crystal & space group & method & volume [Å³ per atom] & experiment \\
\hline
ScHfZnIn & P4mm & DFT (PBEsol) & 19 & - \\
MoAl5 & P-62m & r2SCAN+rVV10 & 15 & MoAl5 (R-3c): volume = 15.47 Å³/atom (diffraction) \\
NbRh5 & Cmmm & hybrid DFT (HSE06) & 14 & - \\
1T-NbSe2 & P-3m1 & r2SCAN+D3(BJ) & 22 & NbSe2 (P-6m2): volume = 21.56 Å³/atom (diffraction) \\